Ni2In-type CaF2 by DFT (r2SCAN) → volume 12.0 A^3/atom [lab value: CaF2 (Fm-3m): volume 13.50 Å³/atom (100 K, diffraction)]